Simulation summary

* TlNbO3 in R3m: HSE (remark: without LO-TO splitting) ω_max(Γ) 647 cm-1
* Mg3Cu2In in P4/mmm, +1.5% biaxial strain in the (001) plane: HSE12 (remark: doubtful: this method may have relaxed the cell to another structure than the given one; without LO-TO splitting) ω_max(Γ) 263 cm-1
* RbCsHOCl in P1, +1.5% biaxial (001) strain at constant perpendicular cell length: r²SCAN (remark: without LO-TO splitting) ω_max(Γ) 3782 cm-1
* CoSi in Immm, +1.12% shear strain between [010] and [001]: GFN1-xTB (tight binding) (remark: without LO-TO splitting) ω_max(Γ) 480 cm-1; vs experimental value: unstrained CoSi (B20 cubic, P213): highest zone-centre phonon = 423.4 cm⁻¹ (single crystal, 40 K, inelastic neutron scattering)
* BiAlMg2O6 in R3: r²SCAN (remark: without LO-TO splitting) ω_max(Γ) 637 cm-1
* SnAg7 in Fm-3m, (111) biaxial strain, ε = +1.5%: r²SCAN (remark: without LO-TO splitting) ω_max(Γ) 161 cm-1
* CoRuZrSi2 in I-4m2: GGA-PBEsol (remark: without LO-TO splitting) ω_max(Γ) 509 cm-1
* Mg4SeTe3 in I-42m: r²SCAN (remark: without LO-TO splitting) ω_max(Γ) 294 cm-1
* Ga3Ag2Ta in P4mm, using the TaAg2Al3 cell parameters: HSE (remark: without LO-TO splitting) ω_max(Γ) 210 cm-1
* CdCa4SrSe6 in C2/m, -3.6% biaxial (010) strain at constant perpendicular cell length: r²SCAN (remark: without LO-TO splitting) ω_max(Γ) 255 cm-1
* rock-salt scandium monosulfide, uniaxially strained by -1.5% along [001]: SOGGA (remark: without LO-TO splitting) ω_max(Γ) 367 cm-1
* In2GaF5 in I4mm, -1% uniaxial strain along [110]: rVV10 (remark: without LO-TO splitting) ω_max(Γ) 555 cm-1